DFT results

[DFT-PBEsol] (100)-oriented Cu2Sb-type MnAlGe surface, 7.7 Å thick layer: E_vac − E_F = 4.7 eV
[DFT-PBE] tetragonal Ba3ZnP2S (space group P4/mmm): cell parameter a = 4.659 angstrom, c-axis length = 10.91 angstrom, density = 4.007 g/cm3, average nearest-neighbor distance ⟨d_NN⟩ = 2.745 angstrom, separation of the closest pair of atoms = 2.217 angstrom
[PET-MAD-S 1.6+D3(BJ) (machine-learned potential)] orthorhombic SrCa2F6 (space group Immm): Voigt–Reuss–Hill shear modulus = 36.38 GPa, Hill Young's modulus E_H = 95.22 GPa
[DFT-PBE] Ti2AuCuSi4 (space group P-4m2), Hf substituting for Ti, 1 in 8: density of states N(E) averaged over approximately E_F ± 0.4 eV = 0.431 states/eV per atom
[SevenNet-0 (machine-learned potential)] Pt3CoSi4 (space group P21/m): average volume per atom = 15 Å³ per atom
[DFT-r2SCAN] Al2Ga2TeSeS2, sheet: average two-dimensional elastic modulus E_2D = 74.59 N/m, mixing energy relative to isostructural Ga4TeSeS2 and Al4TeSeS2 sheets = -27.95 meV atom⁻¹
[DFT (LDA)] trigonal K2PdC2 (space group P-3m1), neutral carbon-site vacancy (V(C)), cell size N_atoms = 30: mean radial shift ⟨Δr⟩ of the defect's first neighbours (negative if inward) = -0.673 angstrom, max. displacement of host atoms = 0.769 angstrom
[DFT-PBEsol] HfZr2TiO8 (space group C222): CBM effective mass = 0.82 mₑ
[optB88-vdW] graphite (C) (space group P6_3/mmc), 2D sheet, 4 monolayers: electron affinity (EA) = 4.6 eV [lab value: C (graphite, P63/mmc): electron affinity 4.6 eV]
[HSE06@PBE] PtS (space group P42/mmc), (101) surface, 12.1 Å film: computed direct gap E_g,dir = 1.592 eV [lab value: bulk PtS (P42/mmc): optical gap 1.4 eV (at an unstated temperature, by diffuse reflectance)]
[DFT-PBEsol] AgCl, film with its surfaces parallel to the (001) planes, around 11 angstroms thick, outermost silver swapped out for sodium: average nearest-neighbor distance ⟨d_NN⟩ = 2.720 angstrom, thickness d from the bottommost to the topmost atom = 8.382 angstrom, separation between a replacement atom and the closest atom in the rest of the thin film = 2.724 angstrom
[DFT-PBEsol] orthorhombic ordered Zr0.5Ti0.5O2 (space group Pmn2_1): average volume per atom = 19 Å³ per atom
[DFT-r2SCAN] (010)-oriented monoclinic NaOH surface, 5.1 Å thick layer: electron affinity (EA) = 1.4 eV
[DFT-PBEsol] trigonal BaGa3Sn2 (space group P-3m1) (remark: doubtful): density of states N(E) averaged over approximately E_F ± 0.4 eV = 0.397 states/eV per atom
[PET-OMat-S (machine-learned potential)] MgZnO2 (space group P4/mmm): average volume per atom = 10 Å³ per atom
[r²SCAN+D3(BJ)] monoclinic BiCl (space group C2/m), neutral bismuth-site vacancy (V(Bi)) (5-fold site), 24-atom cell, Cl-rich growth conditions (remark: doubtful): ΔE_f = 0.1 eV
[DFT-PBE] monoclinic Hf4TeS3O20 (space group Pm): formation energy per atom = -2.2 eV/atom
[DFT-PBEsol] RuAl2 (space group I4/mmm), Mn substituting for Ru, 1 in 9 (remark: doubtful: it includes the strain energy of another functional's geometry): energy of substitution = 1.3 eV
[DFT (LDA)] rhombohedral ordered Hf0.2Zr0.6Ti0.2N (space group R3m), neutral nitrogen-site vacancy (V(N)) (site 1 of 5), pure-element reservoirs, 40-atom supercell (remark: doubtful): ΔE_f = 3.9 eV
[DFT-PBEsol] monoclinic MgCdZnO3 (space group Cm) (remark: doubtful): average ε_∞ = 5.029, directionally averaged long-wavelength refractive index = 2.243
[DFT-PBEsol] Heusler TaRu2Al (space group Fm-3m), (110) surface, 6.5 Å film: E_vac − E_F = 4.7 eV
[HSEsol] (110)-oriented chalcopyrite MgSiAs2 surface, 6.3 Å thick layer: ionization potential = 5.5 eV
[DFT-PBEsol] tetragonal PbSi3Ge4 (space group P-4m2): cell parameter a = 4.036 angstrom, c-axis length = 11.56 angstrom
[DFT-PBEsol] (11-20)-oriented rhombohedral ordered Mg0.75Zn0.25O surface (space group R-3m), 4.5 Å thick layer: electron affinity (EA) = 3.7 eV